{"formula": "SnO2", "sg": "P42/nmc", "xc": "vdW-DF-cx", "remark": "doubtful: the cell is unstable against strain in DFT", "modulus of rigidity (Hill average) [GPa]": 35.51, "Young's modulus (Voigt–Reuss–Hill average) [GPa]": 99.82, "stiffness matrix element C11 [GPa]": 271.2, "stiffness matrix element C12 [GPa]": 239.6, "stiffness matrix element C13 [GPa]": 89.22, "stiffness matrix element C33 [GPa]": 250.0, "measured": "SnO2 (P42/mnm): shear modulus 98 GPa (polycrystal, 293 K), Young's modulus 262 GPa (single crystal, Voigt-Reuss-Hill average of ultrasonic elastic constants)"}
{"formula": "KCuH2O2", "sg": "Amm2, no. 38", "xc": "SevenNet-l3i5 (machine-learned potential)", "formation energy per atom [eV/atom]": -0.70}
{"formula": "CuBiTe2", "sg": "R3m, no. 160", "case": "pressure: 1 GPa", "xc": "GGA-PBE", "mean density of states in a window of roughly ±0.2 eV centred on E_F [states/eV per atom]": 0.346}
{"formula": "Fe2CoPdNi4", "sg": "C2/m, no. 12", "case": "-0.75% uniaxial strain parallel to [010]", "xc": "EAM (force field)", "E_strain [meV atom⁻¹]": 0.170, "σ_uniaxial (tensile > 0) [GPa]": -0.587}
{"formula": "Mn4Fe2B", "sg": "Fd-3m, no. 227", "xc": "GGA-PBE", "largest on-site spin moment [μB]": 2.170}
{"formula": "rock salt rubidium bromide", "xc": "GGA-PBEsol", "remark": "without LO-TO splitting", "highest optical phonon frequency at Γ [cm^-1]": 86, "measured": "RbBr (Fm-3m): highest zone-centre phonon 88 cm⁻¹ (film, far-infrared transmission)"}
{"formula": "CuAsPCl", "sg": "P3m1", "xc": "PBE+D3(BJ)", "remark": "doubtful", "static k value": 25.4}
{"formula": "hcp copper", "case": "(0001) in-plane biaxial strain of -0.8%", "xc": "GGA-PBEsol", "remark": "without LO-TO splitting", "highest optical phonon frequency at Γ [cm^-1]": 260}